First-principles data

Task: estimate the r²SCAN result for InN3 (indium nitride) [I4/mcm].
Answer: density 3.89 g cm⁻³ and E_coh 3.72 eV atom⁻¹

Task: estimate the r²SCAN+rVV10 result for CsSnSbSe3 [R3m].
Answer: volume 34.6 Å^3/atom

Task: estimate the r²SCAN+rVV10 result for beta-ThCl4 (no spin).
Answer: volume 27.0 Å^3/atom
When ThCl4 (I41/amd) is measured, the volume is 26.98 Å³/atom (diffraction).

Task: estimate the r²SCAN+rVV10 result for the Rb-Cu-Au-Bi compound Rb3CuAu2Bi2 [C2/m].
Answer: calculated VBM–CBM gap 1.18 eV